Calculated properties

K2GeF6 (space group P-3m1) | DFT (r2SCAN) | atomic volume: 14.0 Å3/atom; vs experimental value: volume 14.13 Å³/atom (diffraction)
RbFe(CO3)2 (space group R-3, No. 148) | DFT (r2SCAN) | largest atomic magnetic moment: 3.96 Bohr magnetons | saturation magnetization: 0.00 T | energy of the lowest non-ferromagnetic order relative to the ferromagnetic state: -31 meV per magnetic atom
NiMn2Cr3O8 (space group R-3m, No. 166) | DFT (r2SCAN) (remark: the magnetic order is undecided) | net spin moment: 0.29 μ_B/atom
ScNbGa (space group I4/mmm, No. 139) | DFT-PBE | density: 5.93 g cm⁻³ | decomposition energy (negative if stable): 2 meV atom⁻¹ | cohesive energy of the solid: 5.00 eV per atom | DOS at the Fermi level: 0.70 per eV per atom
AgZnSi3As5 (space group P1, No. 1) | DFT (r2SCAN) | atomic volume: 21.9 Å3/atom
Ba2Os2Ir2B (space group Imm2, No. 44) | DFT (r2SCAN) | density: 12.08 g cm⁻³ | cohesive energy of the solid: 5.71 eV per atom | DOS at the Fermi level: 0.51 per eV per atom
Sr2PbV2O8 (space group R3m, No. 160) | DFT (r2SCAN) | density: 5.50 g cm⁻³ | decomposition energy (negative if stable): 4 meV atom⁻¹ | cohesive energy of the solid: 5.73 eV per atom
3R-ZrCl2 | diffusion Monte Carlo on cohesion (with LDA's fixed nodes) | DMC atomization energy per atom: 4.80 eV per atom
CsFe(CO3)2 (space group R-3) | hybrid DFT (HSE06) | computed smallest direct band-gap energy Eg,dir: 3.59 eV | density: 3.62 g cm⁻³
UAu2Al (space group Pnma) | DFT-PBE | E_f: -0.27 eV per atom
AlOs2O6 (space group P2_1/m, No. 11) | DFT (r2SCAN) (remark: the magnetic order is undecided) | net spin moment: 0.09 μ_B/atom
BaSn2Br6 (space group P-31m, No. 162) | HSEsol | computed band-gap energy: 3.27 eV